Computed values

With AM05, we obtain for Fe3CuBi2Sb2Te4 (Pm) (1 + 1 superlattice) (remark: not the ground state) a total magnetic moment per atom of 0.71 Bohr magnetons per atom. Calculations on L12 TiCo3 with r2SCAN (remark: doubtful) yield a total magnetic moment per atom of 0.69 Bohr magnetons per atom. With TM, we obtain for CaCe3Se2S2 (Cmmm) (1/1 SL) a total magnetic moment per atom of 0.38 Bohr magnetons per atom. Calculations on CoNiSi2 (P21/m) (4/4 SL) with PBEsol yield a total magnetic moment per atom of 0.10 Bohr magnetons per atom. Experiment gives CaIrO3 (Cmcm) a saturation moment per atom of 0.008 μB (polycrystal, 5 K, SQUID magnetometry). With HSE06, we obtain for calcium iridate (Cmcm) a total magnetic moment per atom of 0.20 Bohr magnetons per atom. Calculations on WCo4Pt (F-43m) with r2SCAN yield a total magnetic moment per atom of 1.04 Bohr magnetons per atom. Calculations on Sc6Ru4FeCo (P4/mmm) (2/2 SL) with HISS yield a total magnetic moment per atom of 0.22 Bohr magnetons per atom. Measurements on MnCo2Si (Fm-3m) find a saturation moment per atom of 1.25 μB (Heusler L2_1, low temperature magnetometry). With HSE06, we obtain for Heusler MnCo2Si (Fm-3m) a total magnetic moment per atom of 1.25 Bohr magnetons per atom.